Computed values

According to r²SCAN, Ni4P8N in P1 (no spin) has a calculated VBM–CBM gap of 0.0 eV.
At the DD-r2SCANH with spin-orbit coupling level, Ba2Cu2HfS5 in C2/m, no. 12 shows a calculated VBM–CBM gap of 1.3 eV.
According to r2SCAN+rVV10, Sc5Se4S in I4/m, no. 87 has a ρ of 4.83 g/cm3, an energy above the convex hull of competing phases of 37 meV atom⁻¹, a crystal binding energy relative to isolated atoms of 5.40 eV per atom and an electronic DOS g(EF) of 0.38 per eV per atom.
According to r²SCAN, the (11-21) surface of Zr4Zn3 in P6/mmm has a work function φ of 3.7 eV.
At the r2SCAN+rVV10 level, a (110)-oriented carbon monoxide surface in Pnma, no. 62 shows a γ_surf of 0.1 J m⁻².
At the HSE06 level, Cs2Zn3S4 in Ibam, no. 72 shows a calculated VBM–CBM gap of 3.9 eV.
At the r²SCAN level, the (102) surface of Pr5Si3 in I4/mcm shows a work function φ of 3.0 eV.
According to r²SCAN, the (102) surface of CuMg2GaS4 in I-42m has a γ_surf of 0.6 J m⁻².
At the r2SCAN+rVV10 level, the (201) surface of Sc2HfS4 in Cmmm shows a work function φ of 3.6 eV.
According to r²SCAN, LiCa7Sn4Se16 in C2/m, no. 12 has a rigidity modulus of 18 GPa and an elastic modulus of 47 GPa.
At the r2SCAN+U level, CaCo2O4 in Pmmn, no. 59 shows a ρ of 4.93 g/cm3 and an energy above the convex hull of competing phases of -36 meV atom⁻¹.
At the r2SCAN+U level, Zn3CoFe8O16 in R3m, no. 160 shows a formation energy of -1.7 eV per atom.
According to r2SCAN+rVV10, Ca4LaTe5 in R-3m, no. 166 has a ρ of 4.83 g/cm3, an energy above the convex hull of competing phases of 16 meV atom⁻¹, a crystal binding energy relative to isolated atoms of 4.45 eV per atom and an electronic DOS g(EF) of 0.18 per eV per atom.
According to G0W0 from r2SCAN, NaSrSnNbO6 in P2_1, no. 4 has a calculated Eg^QP (G₀W₀) of 5.53 eV.
According to HSE06, γ-Sr2GeSe4 has a calculated minimum direct band gap of 2.70 eV. In experiments on Sr2GeSe4 (Ama2), the band gap is 2.0 eV (optical).
At the r²SCAN level, calcium fluorosilicate in Fm-3m, no. 225 shows a high-frequency dielectric constant ε∞ of 1.78, a lowest optical phonon frequency ω_opt(Γ) of -34 cm^-1 and a frequency of the highest optical mode at the Γ point (LO–TO splitting included) of 836 cm^-1.
At the r2SCAN+rVV10 level, Cs2KSbBr6 in Fm-3m, no. 225 shows a rigidity modulus of 7 GPa and an elastic modulus of 18 GPa.
At the r²SCAN level, Al15Sn8WO32 in P1, no. 1 (remark: the magnetic order is undecided) shows a total magnetic moment per atom of 0.0 Bohr magnetons per atom.
According to the study of doping limits (r2SCAN+rVV10, against HSE06's band edges), barium triselenide in P-42_1m, no. 113 has an E_CBM − E_pin for n-type doping of 0.26 eV and a p-type Fermi level limit above Ev of -0.33 eV.
At the RPA, on RPBE's structures level, a (101)-oriented CaPt3P surface in P4/nmm, no. 129 (sites: 1) shows a RPA adsorption energy of S of -2.21 eV.
According to PBEsol, perovskite CaNbO3 has a volume per atom of 12 Å^3/atom.
According to r²SCAN, L12 Fe3Ga in Pm-3m has a formation energy of -0.1 eV per atom.
At the r2SCAN+rVV10 level, LaCu2Sb2 in P4/nmm shows a ρ of 7.82 g/cm3, an energy above the convex hull of competing phases of 92 meV atom⁻¹, a crystal binding energy relative to isolated atoms of 4.20 eV per atom and an electronic DOS g(EF) of 0.27 per eV per atom.
At the r2SCAN+rVV10 level, PbNbTe6 in C2/m, no. 12 shows an interlayer sliding barrier of 5.28 meV/Å^2 and an energy barrier for interlayer sliding at the more resistant gap if two exist of 5.28 meV/Å^2.
According to r²SCAN, a (021)-oriented TbDy2Pd surface in Pnma, no. 62 has a γ_surf of 1.1 J m⁻².
According to r²SCAN, interstitial Ni in β-CdP2 in P43212 (remark: with the framework broken) has an E_bind (single Ni interstitial) of -0.71 eV.
According to r²SCAN, Zr2Ni3 in Cmcm has a volume per atom of 15 Å^3/atom.
At the r²SCAN level, a (110)-oriented La3Ni6Al2 surface in Im-3m, no. 229 shows a γ_surf of 1.0 J m⁻².
According to PBEsol, Ni2PdTe4 in Fd-3m, no. 227 has a calculated VBM–CBM gap of 0.0 eV.
At the r2SCAN+rVV10 level, Cu2PdGa in P4/mmm, no. 123 shows a volume per atom of 13 Å^3/atom.
According to r²SCAN, rutile GeO2 in P42/mnm has a ρ of 6.19 g/cm3, an energy above the convex hull of competing phases of -471 meV atom⁻¹ and a crystal binding energy relative to isolated atoms of 4.97 eV per atom. In experiments on GeO2 (P42/mnm), the density is 6.3 g/cm³ (tetragonal) and the cohesive energy is 340.9 kcal/mol (rutile).
According to r²SCAN, a (001)-oriented Bi31NiO32Se16 surface in P4mm, no. 99 (terminated at a different atomic plane) (remark: may be polar) has a γ_surf of 1.0 J m⁻².